First-principles data

Co2 Ir1 Ta1 (P4/mmm, #123) | optB88-vdW | volume: 13.1 Å³/atom
Mo (Im-3m), at 10 GPa | MACE-MPA-0 (machine-learned potential) | volume: 15.2 Å³/atom [experiment: Mo (Im-3m) at ambient pressure: volume 15.57 Å³/atom (diffraction)]
β-tin (I41/amd, #141), under 6 GPa | PBEsol | volume: 24.6 Å³/atom [experiment: Sn (I41/amd) at ambient pressure: volume 27.06 Å³/atom (298 K, diffraction)]
Heusler ScPt2In | r2SCAN | volume: 17.6 Å³/atom
rutile germania | CHGNet 0.3.0 (machine-learned potential) | volume: 9.7 Å³/atom [experiment: volume 9.23 Å³/atom (diffraction)]
rock-salt CaS (Fm-3m), +0.8% biaxial strain in the (001) plane | PBEsol | volume: 22.6 Å³/atom [experiment: unstrained CaS (Fm-3m): volume 23.03 Å³/atom (diffraction)]
L12 HfIr3, +1.2% equibiaxial strain in (001) | PBEsol | volume: 15.3 Å³/atom [experiment: unstrained HfIr3 (Pm-3m): volume 15.23 Å³/atom (diffraction)]
3C-silicon carbide, ε_[110] = +1.6%, uniaxial | PBEsol | volume: 10.5 Å³/atom [experiment: unstrained SiC (F-43m): volume 10.35 Å³/atom (diffraction)]
silver antimony telluride (R-3m, #166) | PBEsol | volume: 27.0 Å³/atom [experiment: AgSbTe2 (P4/mmm): volume 27.91 Å³/atom (293 K, diffraction)]
gold (Fm-3m, #225), -1% equibiaxial strain in (001) | EAM (force field) | volume: 16.9 Å³/atom [experiment: unstrained Au (Fm-3m): volume 16.88 Å³/atom (293 K, diffraction)]
D022 NbGa3 | PBEsol | volume: 15.4 Å³/atom [experiment: volume 15.65 Å³/atom (293 K, diffraction)]
NaTlO2 (R-3m) | PBEsol+D3(BJ) | volume: 13.2 Å³/atom
rock-salt lead selenide (Fm-3m, #225) | PET-OMat-S (machine-learned potential) | volume: 30.0 Å³/atom [experiment: volume 28.67 Å³/atom (298 K, diffraction)]
stishovite (silica) | PET-MAD-S 1.6 (machine-learned potential) | volume: 7.8 Å³/atom [experiment: volume 7.77 Å³/atom (diffraction)]
hcp thallium, under 1 GPa | PBEsol | volume: 27.8 Å³/atom [experiment: Tl (P63/mmc) at ambient pressure: volume 28.57 Å³/atom (297 K, diffraction)]
4H-silver, under 5 GPa | PBEsol | volume: 16.1 Å³/atom [experiment: Ag (P63/mmc) at ambient pressure: volume 18.04 Å³/atom (diffraction)]
ordered Cs0.75Na0.25Cl (Pm-3m, #221) | PBEsol | volume: 38.0 Å³/atom
ordered Mg0.5Zn0.5S0.5Se0.5 (Pmm2, #25), +2.4% equibiaxial strain in (010) | PET-OMat-S (machine-learned potential) | volume: 24.1 Å³/atom
zinc-blende GaN (F-43m) | PET-MAD-S 1.6 (machine-learned potential) | volume: 11.4 Å³/atom [experiment: GaN (P63mc): volume 11.52 Å³/atom (diffraction)]
BN (P-6m2), -1% biaxial strain in the (0001) plane | GFN1-xTB (tight binding) | volume: 9.1 Å³/atom [experiment: unstrained BN (F-43m): volume 5.91 Å³/atom (diffraction)]
hcp Hf (P63/mmc), -2% biaxial strain in the (0001) plane | PBEsol | volume: 21.0 Å³/atom [experiment: unstrained Hf (P63/mmc): volume 22.35 Å³/atom (diffraction)]
cubic boron arsenide (F-43m, #216), ε_[111] = +4.5%, uniaxial | GFN1-xTB (tight binding) | volume: 13.5 Å³/atom [experiment: unstrained BAs (F-43m): volume 13.63 Å³/atom (diffraction)]
NaCl-type yttrium monoselenide | LDA | volume: 22.4 Å³/atom [experiment: volume 23.76 Å³/atom (diffraction)]
antifluorite lithium sulfide | PBE | volume: 15.5 Å³/atom [experiment: volume 15.62 Å³/atom (diffraction)]
CsCl-type AuZn | r2SCAN | volume: 15.6 Å³/atom [experiment: volume 15.48 Å³/atom (diffraction)]
rock-salt ScBi (Fm-3m) | PET-OMAD-S (machine-learned potential) | volume: 26.1 Å³/atom
antifluorite lithium telluride | PBEsol+D3 | volume: 21.8 Å³/atom [experiment: volume 22.93 Å³/atom (diffraction)]
ordered AlAs0.5Sb0.5 (P-4m2, #115), ε_[001] = +2.4%, uniaxial | PBEsol | volume: 26.2 Å³/atom
B3 beryllium selenide | PBE | volume: 17.3 Å³/atom
delafossite InCuO2 (R-3m, #166) | PET-OMAD-S (machine-learned potential) | volume: 13.7 Å³/atom [experiment: volume 13.60 Å³/atom (diffraction)]
Pt1 Rb2 Si2 (P-3m1, #164) | PBEsol | volume: 39.7 Å³/atom
In1 Na1 (Fd-3m, #227) | optB88-vdW | volume: 25.9 Å³/atom [experiment: volume 24.63 Å³/atom (diffraction)]